Computed values

DFT (PBEsol) run on tetragonal Ge2 Hf1 Ta1 in P4/mmm, #123 finished: density of states within about 0.2 eV of the Fermi level = 0.494 states/eV per atom, mean Fermi velocity = 5.083 10⁵ m/s, shear modulus (Hill average) = 62.44 GPa, Young's modulus (Hill average) = 163.9 GPa, elastic constant C11 = 226.3 GPa, elastic constant C12 = 169.0 GPa
r2SCAN meta-GGA run on KHgI3 in Pm-3m finished: density of states within about 0.2 eV of the Fermi level = 0.226 states/eV per atom
DFT (PBE) run on hexagonal close-packed nickel finished: density of states within about 0.2 eV of the Fermi level = 2.088 states/eV per atom, spin polarisation near the Fermi level = -83.39 %, shear modulus (Hill average) = 77.87 GPa, Young's modulus (Hill average) = 206.2 GPa, largest spin moment on one atom = 0.620 μB, energy relative to the fcc structure = 28.12 meV/atom; vs experimental value: Ni (Fm-3m): shear modulus = 77 GPa, ordered moment = 0.62 μB (for Ni, neutron scattering); Ni (fcc, Fm-3m): Young's modulus = 205 GPa (288 K)
DFT (PBEsol) run on cubic Co2 Cr1 Ga1 in Fm-3m, #225 finished: density of states within about 0.2 eV of the Fermi level = 0.997 states/eV per atom, mean Fermi velocity = 1.318 10⁵ m/s, spin polarisation near the Fermi level = 94.83 %, shear modulus (Hill average) = 83.99 GPa, Young's modulus (Hill average) = 224.5 GPa, elastic constant C11 = 273.0 GPa
LAK run on orthorhombic Ba1 Cd1 Sn2 in Amm2, #38 finished: density of states within about 0.2 eV of the Fermi level = 0.400 states/eV per atom
DFT (PBEsol) run on L10 NiFe in P4/mmm, #123, -1% equibiaxial strain in (001) finished: density of states within about 0.2 eV of the Fermi level = 0.622 states/eV per atom, mean Fermi velocity = 4.512 10⁵ m/s, spin polarisation near the Fermi level = -28.36 %, largest spin moment on one atom = 2.511 μB, energy relative to the unstrained cell = 2.141 meV/atom, mean in-plane stress, positive in tension = -2.691 GPa; vs experimental value: unstrained Fe0.5Ni0.5 (alloy, Fm-3m): ordered moment = 2.54 μB (single crystal, for Fe, 300 K, disordered, neutron scattering)
revPBE run on monoclinic ordered TiSi0.5Ge1.5 in Cm, #8, lattice fixed to that of Sn2SiGe3 finished: density of states within about 0.2 eV of the Fermi level = 0.987 states/eV per atom
DFT (PBEsol) run on tetragonal Ca1 Mn1 Pb1 in P4/nmm, #129, lattice fixed to that of CaMnSn finished: density of states within about 0.2 eV of the Fermi level = 0.825 states/eV per atom, spin polarisation near the Fermi level = -29.19 %, largest spin moment on one atom = 3.539 μB
DFT (PBEsol) run on MnP-type nickel germanide, +1.6% axial strain along [100] at fixed cross-section finished: density of states within about 0.2 eV of the Fermi level = 0.303 states/eV per atom, energy relative to the unstrained cell = 2.089 meV/atom, uniaxial stress, positive in tension = 3.728 GPa
optB88-vdW run on monoclinic ordered SrGa1.5Al2.5 in P2, #3, uniaxial [001] strain of -2.4% finished: density of states within about 0.2 eV of the Fermi level = 0.214 states/eV per atom
r2SCAN meta-GGA run on cubic Ag1 Mg2 Zn1 in Fm-3m, #225 finished: density of states within about 0.2 eV of the Fermi level = 0.257 states/eV per atom, mean Fermi velocity = 13.27 10⁵ m/s, shear modulus (Hill average) = 29.28 GPa, Young's modulus (Hill average) = 76.23 GPa, elastic constant C11 = 77.78 GPa, elastic constant C12 = 57.32 GPa
PW91 run on cubic Ag2 Ge1 Zn1 in Fm-3m, #225, lattice fixed to that of LiAg2Ge finished: density of states within about 0.2 eV of the Fermi level = 0.313 states/eV per atom, mean Fermi velocity = 9.759 10⁵ m/s
DFT (PBE) run on orthorhombic Ag1 Ce2 Co1 In1 in Pmc21, #26, +1% equibiaxial strain in (100) finished: density of states within about 0.2 eV of the Fermi level = 1.879 states/eV per atom, largest spin moment on one atom = 0.168 μB, energy relative to the unstrained cell = 0.979 meV/atom, mean in-plane stress, positive in tension = 0.778 GPa
r2SCAN meta-GGA run on hexagonal hafnium nitride in P63/mmc, #194 finished: density of states within about 0.2 eV of the Fermi level = 0.308 states/eV per atom
MS2 run on NbWO4 in Cmmm, at 2 GPa finished: density of states within about 0.2 eV of the Fermi level = 0.487 states/eV per atom
DFT (PBE) run on rhombohedral Au3 Mg2 Zn1 in R-3m, #166 finished: density of states within about 0.2 eV of the Fermi level = 0.354 states/eV per atom
WC run on Cd2SSe in C2/m, -1.5% biaxial strain in the (100) plane finished: density of states within about 0.2 eV of the Fermi level = 0.095 states/eV per atom, energy relative to the unstrained cell = 3.315 meV/atom, mean in-plane stress, positive in tension = -1.759 GPa
LAK run on fcc palladium finished: density of states within about 0.2 eV of the Fermi level = 2.186 states/eV per atom, mean Fermi velocity = 2.629 10⁵ m/s
DFT (PBEsol) run on monoclinic C1 N4 Ti5 in C2/m, #12 finished: density of states within about 0.2 eV of the Fermi level = 0.346 states/eV per atom
DFT (PBEsol) run on B2 NiAl in Pm-3m, at 4 GPa finished: density of states within about 0.2 eV of the Fermi level = 0.398 states/eV per atom, mean Fermi velocity = 7.561 10⁵ m/s, Drude plasma energy (mean over directions) = 7.357 eV, resistivity times mean free path, ρλ (mean over directions) = 7.153 10⁻¹⁶ Ω m²
vdW-DF-cx run on PbHgO2 in Pmma (remark: doubtful: it relaxed to a cell whose proportions differ from the given one's by over 8%) finished: density of states within about 0.2 eV of the Fermi level = 0.177 states/eV per atom
DFT-LDA run on trigonal Re1 S4 Sn1 in P3m1, #156 finished: density of states within about 0.2 eV of the Fermi level = 0.492 states/eV per atom, spin polarisation near the Fermi level = 55.03 %, largest spin moment on one atom = 0.665 μB
SCAN run on tetragonal Co1 Ni1 Sn1 Zn1 in P4mm, #99, -2.4% equibiaxial strain in (001) finished: density of states within about 0.2 eV of the Fermi level = 0.430 states/eV per atom, spin polarisation near the Fermi level = -15.47 %, largest spin moment on one atom = 1.272 μB
rev-vdW-DF2 run on Si2CGe in Pmm2 finished: density of states within about 0.2 eV of the Fermi level = 0.146 states/eV per atom
DFT (PBE) run on rhombohedral Li2 O6 Os1 Ta1 in R3, #146, -2.4% equibiaxial strain in (0001) finished: density of states within about 0.2 eV of the Fermi level = 0.250 states/eV per atom, spin polarisation near the Fermi level = 30.71 %, largest spin moment on one atom = 1.842 μB, energy relative to the unstrained cell = 9.281 meV/atom, mean in-plane stress, positive in tension = -5.652 GPa
optB88-vdW run on hafnium silicon telluride, freestanding sheet (remark: doubtful) finished: density of states within about 0.2 eV of the Fermi level = 0.296 states/eV per atom
DFT (PBE) run on NbWCSi in Pmm2 finished: density of states within about 0.2 eV of the Fermi level = 0.449 states/eV per atom, mean Fermi velocity = 4.046 10⁵ m/s
DFT (PBEsol) run on rhombohedral Al2 Co2 Cu3 in R3m, #160, +1% equibiaxial strain in (0001) finished: density of states within about 0.2 eV of the Fermi level = 0.762 states/eV per atom, spin polarisation near the Fermi level = -49.51 %, largest spin moment on one atom = 1.624 μB, energy relative to the unstrained cell = 2.174 meV/atom, mean in-plane stress, positive in tension = 2.961 GPa
rVV10 run on cubic indium suboxide in Pn-3m, #224 finished: density of states within about 0.2 eV of the Fermi level = 0.592 states/eV per atom
DFT (PBEsol) run on rhombohedral Ag3 Au1 in R-3m, #166 finished: density of states within about 0.2 eV of the Fermi level = 0.269 states/eV per atom, mean Fermi velocity = 12.99 10⁵ m/s
revPBE run on cubic tetrairon nitride in Pm-3m, #221, +1% axial strain along [001] at fixed cross-section finished: density of states within about 0.2 eV of the Fermi level = 1.240 states/eV per atom, spin polarisation near the Fermi level = -35.52 %, largest spin moment on one atom = 2.923 μB; vs experimental value: unstrained Fe4N (γ' antiperovskite, Pm-3m): ordered moment = 2.01 μB (for Fe, face-centre site Fe II)
SCAN run on A15 Mo3Ga in Pm-3n finished: density of states within about 0.2 eV of the Fermi level = 0.438 states/eV per atom